{"formula": "KCrN2H2", "sg": "R-3m", "xc": "r2SCAN meta-GGA", "site magnetic moment (max.) [μB]": 2.58, "saturation magnetisation μ_0M_s [T]": 0.00, "energy advantage of parallel spin alignment over the best alternative arrangement [meV per magnetic atom]": -2}
{"formula": "HLiO₄S", "sg": "#1", "xc": "r2SCAN+rVV10", "magnetization M [μB/atom]": 0.0}
{"formula": "Ba₃Br₂Fe₂O₅", "sg": "#199", "xc": "r2SCAN+U+rVV10", "theoretical smallest direct band-gap energy E_g,dir [eV]": 3.07}
{"formula": "P4S6Br2", "sg": "P1", "xc": "r2SCAN+rVV10", "magnetization M [μB/atom]": 0.0}
{"formula": "hcp HPt", "xc": "r2SCAN meta-GGA", "E_form [eV per atom]": 0.3}
{"formula": "Hf2BTe", "sg": "P63/mmc", "xc": "DFT (PBE)", "crystallographic density D_x [g/cm^3]": 10.93, "decomposition energy ΔE_d (compound minus competing phases) [meV atom⁻¹]": -7, "E_coh [eV per atom]": 6.13, "density of states at the Fermi level [per eV per atom]": 0.51}
{"formula": "CaMnO4H3", "sg": "P-1", "xc": "r2SCAN+U+rVV10", "E_form [eV per atom]": -1.8}
{"formula": "Ga2Cr3O8", "sg": "C2/m", "xc": "HSE06 hybrid DFT", "volume [A^3/atom]": 11}
{"formula": "NiOsRe", "sg": "#11", "xc": "r2SCAN meta-GGA", "crystallographic density D_x [g/cm^3]": 18.45, "decomposition energy ΔE_d (compound minus competing phases) [meV atom⁻¹]": 2, "E_coh [eV per atom]": 6.85, "density of states at the Fermi level [per eV per atom]": 0.50}
{"formula": "Mn₃S₄", "sg": "#2", "xc": "r2SCAN meta-GGA", "volume [A^3/atom]": 18}
{"formula": "GeLiRu", "sg": "#129", "xc": "DFT (PBE)", "magnetization M [μB/atom]": 0.1}
{"formula": "F₂HgK", "sg": "#139", "xc": "r2SCAN meta-GGA", "E_form [eV per atom]": -2.0}
{"formula": "NiO₂", "sg": "#58", "xc": "HSE06 hybrid DFT", "HSE06 band gap [eV]": 0.58}
{"formula": "O₂PrRb", "sg": "#166", "xc": "r2SCAN meta-GGA", "volume [A^3/atom]": 19}
{"formula": "PaRbS₃", "sg": "#62", "xc": "r2SCAN meta-GGA", "E_form [eV per atom]": -1.8}
{"formula": "CMgNi₂", "sg": "#123", "xc": "r2SCAN meta-GGA", "magnetization M [μB/atom]": 0.2}
{"formula": "B₃ReU", "sg": "#194", "xc": "DFT (PBE)", "crystallographic density D_x [g/cm^3]": 13.33, "decomposition energy ΔE_d (compound minus competing phases) [meV atom⁻¹]": -53, "E_coh [eV per atom]": 7.13, "density of states at the Fermi level [per eV per atom]": 0.64}
{"formula": "F₇KMo₂", "sg": "#225", "case": "element: Mo", "xc": "r2SCAN+U+V", "mean U_LR (r2SCAN) [eV]": 4.12, "average metal–ligand intersite Hubbard V from linear response (r2SCAN) [eV]": 1.39}
{"formula": "CuI", "sg": "#156", "xc": "HSE06+D3", "E_form [eV per atom]": -0.3, "measured": "CuI (F-43m): formation enthalpy -68.2 kJ/mol (298 K)"}
{"formula": "HLiS", "sg": "#43", "xc": "r2SCAN meta-GGA", "magnetization M [μB/atom]": 0.0}
{"formula": "AuCs₂H₂", "sg": "#164", "xc": "rev-vdW-DF2", "volume [A^3/atom]": 37}
{"formula": "La₂NaPS₂", "sg": "#164", "xc": "r2SCAN meta-GGA", "magnetization M [μB/atom]": 0.0}
{"formula": "S₂W", "sg": "#194", "xc": "HSE06+D3", "theoretical smallest direct band-gap energy E_g,dir [eV]": 2.40, "crystallographic density D_x [g/cm^3]": 8.19, "decomposition energy ΔE_d (compound minus competing phases) [meV atom⁻¹]": -911, "measured": "smallest direct gap 1.97 eV (spectroscopic ellipsometry), density 7.5 g/cm³ (tungstenite, hexagonal, 283 K)"}
{"formula": "AlO₄Ta", "sg": "#88", "xc": "r2SCAN meta-GGA", "elastic shear modulus [GPa]": 83, "elastic modulus (E) [GPa]": 225}